DFT results

GGA-PBE predicts that ReSi (space group P213) has a total magnetic moment per atom of 0.00 μB/atom. G0W0 with the Wannier-Mott model (from r2SCAN) predicts that zinc-blende ZnS (space group F-43m) has an energy of the lowest-lying direct excitonic state at the G₀W₀+BSE level of 3.68 eV. r²SCAN gives tetragonal CsAg2F5 (space group I41md) a total magnetic moment per atom of 0.00 μB/atom. r2SCAN+D4 predicts that orthorhombic SiH3(NH2) (space group Cmc21) has an atomic volume of 10.5 Å³ per atom. r²SCAN predicts that tetragonal Gd7Ni2B4C7 (space group I4/mmm) has a density ρ of 7.90 g cm⁻³, an E_hull (compound itself excluded from the hull) of -10 meV atom⁻¹, a crystal binding energy relative to isolated atoms of 6.29 eV per atom and a density of states at the Fermi level of 0.19 per eV per atom. r²SCAN gives monoclinic LaCuSe2 (space group P21/c) a total magnetic moment per atom of 0.00 μB/atom. HSE predicts that monoclinic LuAgCu4S4 (space group P21/c) has a formation enthalpy of -0.75 eV per atom. r2SCAN+U gives Suzuki-type Li6VCl8 a density ρ of 2.31 g cm⁻³ and an E_hull (compound itself excluded from the hull) of -1 meV atom⁻¹. In the lab, it shows a density of 2.28 g/cm³ (powder). r²SCAN gives CaCoIn2 (space group Cmcm) a largest site-resolved magnetic moment of 1.61 μB, a volume magnetization μ_0M of 0.00 T, a modulus of the electron spin polarization P(E_F) of 0.0 % and an energy of the lowest non-ferromagnetic order relative to the ferromagnetic state of -14 meV per magnetic atom. r2SCAN+U predicts that triclinic Mn2CrWO6 (space group P1) has a largest site-resolved magnetic moment of 4.11 μB, a volume magnetization μ_0M of 0.00 T and an energy of the lowest non-ferromagnetic order relative to the ferromagnetic state of -30 meV per magnetic atom. r2SCAN+U predicts that monoclinic NaNi(SO4)F (space group C2/c) has a largest site-resolved magnetic moment of 1.72 μB, a volume magnetization μ_0M of 0.00 T and an energy of the lowest non-ferromagnetic order relative to the ferromagnetic state of -10 meV per magnetic atom. r2SCAN+U predicts that tetragonal Fe3O4 (space group I41/amd) has an atomic volume of 10.9 Å³ per atom. When Fe3O4 (Fd-3m) is measured, the volume is 10.56 Å³/atom (diffraction). r2SCAN+rVV10 predicts that monoclinic ordered Zr0.5Ti0.5S3 (space group Pm) has an atomic volume of 19.8 Å³ per atom. r²SCAN predicts that hexagonal Co3InGe2 (space group P6/mmm) has a density ρ of 8.43 g cm⁻³, an E_hull (compound itself excluded from the hull) of 21 meV atom⁻¹, a crystal binding energy relative to isolated atoms of 4.11 eV per atom and a density of states at the Fermi level of 0.61 per eV per atom. GGA-PBE gives orthorhombic KLi2P (space group Pmmn) a calculated minimum direct energy gap of 0.98 eV. r²SCAN predicts that orthorhombic CsMoO2F3 (space group Imma) has a bulk modulus of 23 GPa.